First-principles data

formula & space group & system & theory & theoretical VBM–CBM gap [eV] & observed \\
\hline
Cu2Sb-type MnAlGe & P4/nmm & +2% biaxial strain in the (110) plane & r2SCAN+rVV10 & 0.0 & unstrained MnAlGe (P4/nmm): band gap = 0 eV (metallic, no gap) \\
scandium silver oxide ScAgO$_2$ & P6$_3$/mmc & at 8 GPa & HSE06 & 3.6 & ScAgO2 (R-3m) at ambient pressure: optical gap = 3.8 eV (powder, diffuse reflectance) \\
SrAl2B2O7 & R32 & - & WC & 4.8 & - \\
Y3Au2Zn & P4/mmm & - & HSE06 & 0.0 & - \\
Li2BaSbP & I4mm & on the lattice of Li2BaAsP & r2SCAN & 0.2 & - \\
Ni$_2$In$_3$ intermetallic & P$\bar{3}$m1 & -1% biaxial strain in the (11-20) plane & PBEsol+DMFT & 0.0 & - \\
HfRu2P2 & I4/mmm & - & r2SCAN+rVV10 & 0.0 & - \\
4H-ZnS & - & +2.4% uniaxial strain along [11-20] & HSE06 & 3.3 & unstrained ZnS (4H, P63mc): band gap = 3.85 eV \\